WRh2Cu in Pmmm by r2SCAN → a-axis length 2.760 angstrom, cell parameter along the b axis 3.611 angstrom, c-axis lattice parameter 5.499 angstrom, crystal density 13.73 g/cm^3, average nearest-neighbour interatomic distance 2.646 angstrom
Ag2BiAsO6 in C2, no. 5, +2.4% [100] uniaxial strain by r2SCAN → a-axis length 5.507 angstrom, cell parameter along the b axis 9.049 angstrom, c-axis lattice parameter 6.219 angstrom, crystal density 7.179 g/cm^3, average nearest-neighbour interatomic distance 1.974 angstrom, d_min(Bi–first shell) 2.114 angstrom
VCo2Zn in P4/mmm, no. 123 by r2SCAN → a-axis length 2.888 angstrom, c-axis lattice parameter 5.499 angstrom, crystal density 8.480 g/cm^3, average nearest-neighbour interatomic distance 2.441 angstrom, d_min(Zn–first shell) 2.505 angstrom, distance from zinc to the furthest atom in its first coordination sphere 2.888 angstrom
ordered SbSeBr0.75Cl0.25 in Cm, no. 8 by r2SCAN+D3(BJ) → a-axis length 26.39 angstrom, cell parameter along the b axis 4.009 angstrom, c-axis lattice parameter 6.939 angstrom, crystal density 5.053 g/cm^3, average nearest-neighbour interatomic distance 2.834 angstrom, lattice angle β of the conventional cell 105.2 degrees
Cu2CdSnTe4 in I-42m, no. 121, -1.6% [001] uniaxial strain by r2SCAN → a-axis length 6.292 angstrom, c-axis lattice parameter 12.17 angstrom, crystal density 5.984 g/cm^3, average nearest-neighbour interatomic distance 2.642 angstrom, d_min(Te–first shell) 2.583 angstrom, distance from tellurium to the furthest atom in its first coordination sphere 2.837 angstrom [lab value: unstrained Cu2CdSnTe4 (I-42m): a = 6.198, c = 12.256 Å (powder); unstrained Cu2CdSnTe4 (tetragonal, I-42m): density = 6.1318 g/cm³ (calculated from lattice parameters, X-ray diffraction)]
FrAg3S2 in C2/m, no. 12 by PBEsol → a-axis length 10.12 angstrom, cell parameter along the b axis 5.843 angstrom, c-axis lattice parameter 6.298 angstrom, crystal density 5.449 g/cm^3, average nearest-neighbour interatomic distance 2.582 angstrom, mean bond length at the Ag site for 2-fold coordination 2.360 angstrom
Al3PAsSb in C2221 by r2SCAN → a-axis length 5.785 angstrom, cell parameter along the b axis 17.24 angstrom, c-axis lattice parameter 5.774 angstrom, crystal density 3.559 g/cm^3, average nearest-neighbour interatomic distance 2.445 angstrom, d_min(As–first shell) 2.474 angstrom
Ti2RhPtGa2 in P-6m2, +1.6% biaxial strain in the (0001) plane by r2SCAN → a-axis length 4.458 angstrom, c-axis lattice parameter 5.255 angstrom, crystal density 9.787 g/cm^3, average nearest-neighbour interatomic distance 2.569 angstrom, d_min(Ti–first shell) 2.558 angstrom, distance from titanium to the furthest atom in its first coordination sphere 2.906 angstrom